Calculated properties

DFT-r2SCAN run on Sc2GeTe (P63/mmc, #194), +1.2% [11-20] uniaxial strain finished: lattice parameter a = 4.023 Å, unit-cell edge length c = 13.34 Å, crystal density = 5.117 g/cm^3, mean nearest-neighbour (NN) spacing = 2.797 Å, shortest Sc–neighbor distance in the first coordination shell = 2.730 Å, d_max from Sc to its first coordination shell = 3.010 Å
DFT-PBEsol run on PbGe (Imm2, #44) finished: density of states within about 0.2 eV of the Fermi energy = 0.163 states/eV per atom
HISS+SOC run on Mg2ZnGa5 (Cmmm, #65) finished: calculated VBM–CBM gap = 0.00 eV
HISS run on In2SbSe (P4/mmm, #123), in the In2SbTe lattice finished: density of states within about 0.2 eV of the Fermi energy = 0.308 states/eV per atom, ⟨vF⟩ = 9.773 10⁵ m/s
DFT-PBEsol run on SrAu2GeSn (Imm2) finished: lowest zone-center optical phonon frequency (negative if imaginary) = 35.75 1/cm
optB88-vdW run on PdPt3Se4 (C2/m, #12) finished: density of states within about 0.2 eV of the Fermi energy = 0.510 states/eV per atom
DFT-PBEsol run on LiNbO2 (P63/mmc), +2% uniaxial strain along [11-20] finished: volume per atom = 9.5 Å^3/atom [expt.: unstrained LiNbO2 (P63/mmc): volume = 9.66 Å³/atom (diffraction)]
DFT-r2SCAN run on W3VC2Si2 (P3m1, #156), in the W3TiC2Si2 lattice finished: density of states within about 0.2 eV of the Fermi energy = 0.512 states/eV per atom
PBEsol on HSE06 bands+SOC run on B1 gallium(III) nitride finished: one-third of the trace of the electron mobility tensor at 300 K = 894.8 cm²/(V s), electron mobility along the stress direction at 300 K = 894.8 cm²/(V s), mean electron mobility transverse to the applied stress at 300 K = 894.8 cm²/(V s), directionally averaged hole mobility at 300 K = 81.45 cm²/(V s), hole mobility parallel to the applied stress at 300 K = 81.45 cm²/(V s), mean hole mobility transverse to the applied stress at 300 K = 81.45 cm²/(V s) [expt.: GaN (P63mc): hole mobility = 10 cm²/(V s); GaN (wurtzite, P63mc): electron mobility = 0.1 m²/(V s) (300 K)]
DFT-HSE06 run on La2IrRh (Fm-3m, #225) (remark: doubtful) finished: ⟨vF⟩ = 5.261 10⁵ m/s
DFT (LDA) run on HfScB4 (P6/mmm), 1 + 1 superlattice finished: density of states within about 0.4 eV of the Fermi energy = 0.222 states/eV per atom
DFT-HSE06 run on Cd2SeS (C2/m) finished: volume per atom = 21.7 Å^3/atom
DFT-HSE06 run on Ag3ZnIn2 (P4/mmm), on the lattice of Mg3ZnIn2 finished: calculated VBM–CBM gap = 0.00 eV
DFT-HSE06 run on AgBS2 (I-42d) finished: volume per atom = 16.1 Å^3/atom
MACE-MPA-0+D3(BJ) (machine-learned potential) run on ZrSn2S4Se2 (P3m1, #156), -3% [11-20] uniaxial strain (remark: without LO-TO splitting) finished: highest optical phonon frequency at Γ = 345 1/cm
PBEsol+SOC run on Pr2Ag2ZnHgGa4 (C222, #21) finished: calculated VBM–CBM gap = 0.00 eV
r2SCAN+rVV10 run on Pb4AtI7 (Cm, #8) finished: mean interatomic distance between astatine and its 3 nearest neighbouring atoms = 3.300 Å, mean interatomic distance between iodine and its 3 nearest neighbouring atoms = 3.238 Å
rigid-ion Morse (force field) run on Al4GeO8 (C2/m, #12) finished: volume per atom = 9.6 Å^3/atom
DFT-HSE06 run on FePdCu2 (P4mm) finished: magnetic moment per atom = 0.87 Bohr magnetons per atom
DFT-r2SCAN run on BaPdAlIn (R3m), on the lattice of BaPdZnIn finished: lowest zone-center optical phonon frequency (negative if imaginary) = 71.79 1/cm
DFT-PBEsol run on rock-salt sodium bromide, shear strain of +2.25% between the [110] and [001] directions (remark: without LO-TO splitting) finished: highest optical phonon frequency at Γ = 139 1/cm [expt.: NaBr (Fm-3m): highest zone-centre phonon = 135 cm⁻¹ (film, far-infrared transmission)]
DFT-HSE06 run on Nb5Ir (Cmmm, #65) finished: density of states within about 0.2 eV of the Fermi energy = 0.561 states/eV per atom
DFT-PBEsol run on Hf2BTe (R-3m, #166) finished: θD from elastic constants = 345.8 K
GFN1-xTB (tight binding) run on Ga4NAs3 (Amm2, #38), in the Al4NAs3 lattice (remark: doubtful: it relaxed to a cell whose proportions differ from the given one's by over 8%; without LO-TO splitting) finished: highest optical phonon frequency at Γ = 413 1/cm